monoclinic Co8 Fe2 Nb1 (C2/m, monoclinic) by HSE06 → electronic DOS in a window of about ±0.4 eV centered on the Fermi energy 0.383 states/eV per atom, spin polarization near EF -35.30 %, largest atomic spin magnetic moment 3.208 μB
Hf4Ru5Zn (P4/mmm) by GGA-PBEsol → elastic stiffness constant C33 391.2 GPa, elastic stiffness constant C44 84.08 GPa, VRH Poisson's ratio 0.294, aggregate compressional wave velocity VP 5.087 km/s, polycrystalline transverse sound velocity 2.748 km/s, θD^el 363.5 K
hexagonal Al2 Au3 La1 (P6/mmm, hexagonal) by vdW-DF-cx → electronic DOS in a window of about ±0.2 eV centered on the Fermi energy 0.516 states/eV per atom, VRH shear modulus G 43.59 GPa, Hill-averaged Young's modulus 115.6 GPa, elastic stiffness constant C11 154.4 GPa, elastic stiffness constant C12 76.98 GPa, elastic stiffness constant C13 88.42 GPa
orthorhombic Ga1 Sc1 (Pnma, orthorhombic) by MACE-MPA-0 (machine-learned potential) → average volume per atom 20.1 Å^3/atom; vs measured: Ga1 Sc1 (Cmcm): volume = 19.98 Å³/atom (diffraction)